DFT results

Experiment gives Mo6AgS8 (R-3) a band gap of 0 eV (Chevrel, a metal, no gap). With LDA, we obtain for Mo6AgS8 [R-3] a calculated energy gap of 0.0 eV.

With HSE06@PBE, we obtain for AuAlCl₄ [No. 12] a calculated energy gap of 2.7 eV.

With PBE0@PBE, we obtain for SnGe2O6 [C2] (+2% biaxial strain in the (010) plane) a calculated energy gap of 5.1 eV.

Calculations on Al₂B₂N₂AsP [No. 187] with PBE+D3 (remark: doubtful: the gap is so narrow that the bands may be crossed or inverted) yield a calculated energy gap of 0.1 eV.

Calculations on CoNiGeSi [P4mm] with RPBE yield a calculated energy gap of 0.0 eV.

Calculations on AgInSi [No. 107] with r2SCAN yield a calculated energy gap of 0.0 eV.

With r2SCAN, we obtain for Ta₂NbN₃ [No. 44] (+2.4% isotropic strain within the (001) plane) a calculated energy gap of 0.0 eV.

In experiments on unstrained Ta2O5 (phase not stated), the band gap is 3.9 eV. Calculations on Ta₂O₅ [No. 25] (+2.25% [001]/[100] shear strain) with HSE06@PBE yield a calculated energy gap of 3.9 eV.

With GW (G₀W₀@PBE), we obtain for K₂Te [No. 225] a calculated energy gap of 3.6 eV.

Calculations on In₆AlN₇ [No. 12] with HSEsol yield a calculated energy gap of 1.0 eV.

Calculations on ScCuTi₂O₆ [No. 121] with mBJ yield a calculated energy gap of 0.4 eV.

Calculations on Pb₃SSe₂ [No. 12] (+1.2% isotropic strain within the (001) plane) with HSEsol yield a calculated energy gap of 0.7 eV.

Calculations on ordered Sc₀.₅In₀.₅N [No. 123] with HSE06 yield a calculated energy gap of 1.7 eV.

With PW91, we obtain for HfTaNbSi₆ [No. 3] a calculated energy gap of 0.0 eV.

With HSE06@PBE, we obtain for Cs₂CdSe₂O₆ [No. 166] (using the Rb₂CdSe₂O₆ cell parameters) a calculated energy gap of 5.4 eV.

Calculations on TiSiO₄ [No. 65] with HSE06 yield a calculated energy gap of 2.7 eV.

Calculations on Ba₂FeVO₆ [No. 25] with r2SCAN yield a calculated energy gap of 0.0 eV.

Calculations on Mg6TeSO12 [R-3] with PBE yield a calculated energy gap of 3.0 eV.

Calculations on NbWO5 [I4mm] (at 4.5 GPa) with PBE yield a calculated energy gap of 0.0 eV.

With LAK, we obtain for Fe2CoMn [R3m] a calculated energy gap of 0.0 eV.

With HSE06, we obtain for Pb₃S₂Se [No. 164] a calculated energy gap of 0.7 eV.

In the lab, MgZn2O3 (alloy, P63mc) shows a band gap of 3.99 eV (film, optical transmission). Calculations on MgZn₂O₃ [No. 156] with PBEsol yield a calculated energy gap of 1.1 eV.

Calculations on a two-dimensional (2D) nanosheet of GaS (ΔL/L_0 = +1.6% along the in-plane direction orthogonal to a shortest lattice vector, other dimensions clamped) with HSE06@PBE yield a calculated energy gap of 3.1 eV.

Calculations on GaAl₃P₃As [No. 25] with HSE06 yield a calculated energy gap of 2.1 eV.